Computed values

tetragonal CuIr₂Nb in P4/mmm
functional: HSE
remark: without LO-TO splitting
top zone-centre optical mode: 212 1/cm

cubic IrRh₃ in Pm3̄m, ε_[001] = +3%, uniaxial
functional: r²SCAN
remark: without LO-TO splitting
top zone-centre optical mode: 224 1/cm

orthorhombic CGe₃Si₃Zr in Pmm2
functional: MACE-MPA-0 (machine-learned potential)
remark: without LO-TO splitting
top zone-centre optical mode: 577 1/cm

triclinic AlNaP₂S₃Se₃ in P1
functional: HSE06+D3
remark: without LO-TO splitting
top zone-centre optical mode: 564 1/cm

tetragonal TeTi in I4₁md
functional: GGA-PBEsol
remark: without LO-TO splitting
top zone-centre optical mode: 261 1/cm

rhombohedral ordered LaIn₀.₇₅Ga₀.₂₅ in R3̄m
functional: PET-OMAD-S (machine-learned potential)
remark: without LO-TO splitting
top zone-centre optical mode: 130 1/cm

Cd4HgSe2Te3 in Imm2
functional: HSE
remark: without LO-TO splitting
top zone-centre optical mode: 175 1/cm

TiIrPtAu in Pmmm
functional: PET-OMat-S (machine-learned potential)
remark: without LO-TO splitting
top zone-centre optical mode: 189 1/cm

tetragonal O₅SSc₂Sr₃ in P4/mmm
functional: MACE-MPA-0 (machine-learned potential)
remark: without LO-TO splitting
top zone-centre optical mode: 682 1/cm

rhombohedral ordered Mg₀.₄Zn₀.₆S₀.₂Se₀.₈ in R3m
functional: GGA-PBEsol
remark: without LO-TO splitting
top zone-centre optical mode: 333 1/cm

cubic C₄CrNb₃ in Pm3̄m
functional: GGA-PBEsol
remark: without LO-TO splitting
top zone-centre optical mode: 630 1/cm

cubic AgCaInY in F4̄3m
functional: GGA-PBEsol
remark: without LO-TO splitting
top zone-centre optical mode: 187 1/cm

trigonal ordered In₀.₂₅Ga₀.₇₅P₀.₅As₀.₅ in P3m1, at 2 GPa
functional: r²SCAN
remark: without LO-TO splitting
top zone-centre optical mode: 381 1/cm

rhombohedral KN₃ in R3̄m
functional: GGA-PBEsol
remark: without LO-TO splitting
top zone-centre optical mode: 2171 1/cm
expt.: KN3 (I4/mcm): highest zone-centre phonon = 2030 cm⁻¹ (powder, IR spectroscopy)

Pb3CdS2Se2 in R3m, +3.6% shear strain between [11-20] and [1-100]
functional: r²SCAN
remark: without LO-TO splitting
top zone-centre optical mode: 237 1/cm

ceria (CeO₂) in Fm3̄m, +2% (001) biaxial strain
functional: r²SCAN
remark: without LO-TO splitting
top zone-centre optical mode: 448 1/cm
expt.: unstrained CeO2 (cubic fluorite, Fm-3m): highest zone-centre phonon = 462 cm⁻¹ (powder, Raman spectroscopy)